First-principles data

Experiment gives InNi3 (P63/mmc) a formation enthalpy of -46.93 kJ/mol, or -0.1216 eV/atom (298.15 K, experimental value quoted from Schmid). DFT (PBE) predicts that L12 InNi3 has a formation energy of -0.05 eV per atom.

r2SCAN meta-GGA gives monoclinic GeRe2Si (space group P21) (remark: doubtful: it includes the strain energy of another functional's geometry) a formation energy of -0.05 eV per atom.